Computed values

ZnCoPb2S4 in P4/mmm, No. 123 was studied in r²SCAN, where its magnetization M equals 0.25 μB per atom. WCo3 in Pmmm (spins ferromagnetic) was studied in GGA-PBE, where its magnetization M equals 0.57 μB per atom. PtFe2Ir in P4/mmm, No. 123 was studied in GGA-PBEsol, where its magnetization M equals 0.00 μB per atom. Within PBE+U, MoCrO6 in P4/mmm, No. 123 (5 GPa) is found to have a magnetization M of 0.00 μB per atom. Pt5Fe4Mn in P2/m, No. 10 was studied in r²SCAN+rVV10 (remark: not the ground state), where its magnetization M equals 1.83 μB per atom. TiVO4 in Pmc21 (+2% biaxial strain in the (001) plane, other dimensions held) was studied in GGA-PBE, where its magnetization M equals 0.17 μB per atom. HgMn4O8 in C2/m, No. 12 was studied in RPBE, where its magnetization M equals 0.00 μB per atom. Within GGA-PBE, PbAgGd in P63/mmc, No. 194 (in the unit cell of GdCuPb) is found to have a magnetization M of 2.36 μB per atom. Within GGA-PBEsol, NiFe3B4 in Imm2, No. 44 (-3% strain along the [001] axis, no transverse cell relaxation) is found to have a magnetization M of 0.41 μB per atom. Within GGA-PBE, Rh3DyC in Pm-3m, No. 221 is found to have a magnetization M of 0.99 μB per atom. B2 PtMn in Pm-3m (at 10 GPa) was studied in GGA-PBEsol, where its magnetization M equals 2.12 μB per atom. NbNi3Ag2O8 in R-3m, No. 166 was studied in r²SCAN, where its magnetization M equals 0.21 μB per atom. Within DFT-LDA, Mn2PI in Cm is found to have a magnetization M of 0.00 μB per atom. Within r²SCAN, MoMnN2 in P-6m2, No. 187 is found to have a magnetization M of 0.00 μB per atom. Within LAK, BiMnCs in P4/nmm, No. 129 (in the unit cell of RbMnBi) is found to have a magnetization M of 0.00 μB per atom. Within PBE+U, FeBa3O4F in I4/mcm, No. 140 is found to have a magnetization M of 0.00 μB per atom. Within GGA-PBE, Al7Fe3Ge3 in P63/mmc, No. 194 is found to have a magnetization M of 0.00 μB per atom. Pd2PtFe9 in Cmmm, No. 65 (+3.6% shear deformation between [100] and [010]) was studied in GGA-PBEsol, where its magnetization M equals 2.06 μB per atom. Within r²SCAN, Mn8MgO13 in R-3, No. 148 is found to have a magnetization M of 1.45 μB per atom. SnCr2CaO6 in C2, No. 5 was studied in r²SCAN, where its magnetization M equals 0.60 μB per atom. NbV3O8 in Pmmm was studied in GGA-PBEsol, where its magnetization M equals 0.31 μB per atom. Within GGA-PBEsol, IrCaBaO4 in I4mm, No. 107 (in the unit cell of BaSrIrO4) is found to have a magnetization M of 0.02 μB per atom. MnCdSe2 in I41/amd, No. 141 was studied in GGA-PBE, where its magnetization M equals 0.00 μB per atom. Within DFT-LDA, Zn4CdYSm2 in R-3m, No. 166 is found to have a magnetization M of 1.50 μB per atom. CdVO2Se in P4/mmm was studied in GGA-PBEsol, where its magnetization M equals 0.15 μB per atom. FeI3O9 in P63, No. 173 was studied in PBE+U, where its magnetization M equals 0.00 μB per atom. Within DFT-LDA, FePd in Pm-3m, No. 221 (remark: not the ground state) is found to have a magnetization M of 1.65 μB per atom. As measured, FePd (disordered fcc, Fm-3m) has a saturation moment per atom of 1.5 μB (298 K, atomically disordered). CrBaSb2 in I4/mmm, No. 139 (-0.8% strain applied along the [001] axis) was studied in GGA-PBEsol, where its magnetization M equals 0.00 μB per atom. Within r²SCAN, GaInMn4O7 in P63/mmc, No. 194 is found to have a magnetization M of 0.00 μB per atom. WV3O8 in P1, No. 1 (in the unit cell of Hf3WO8) was studied in GGA-PBE, where its magnetization M equals 0.42 μB per atom. Within r²SCAN, HfVS4 in C2/m, No. 12 is found to have a magnetization M of 0.17 μB per atom. fct iron platinum (5 GPa) was studied in vdW-DF2, where its magnetization M equals 1.63 μB per atom. In the lab, FePt (P4/mmm) at ambient pressure shows a net moment of 1.7 μB/atom.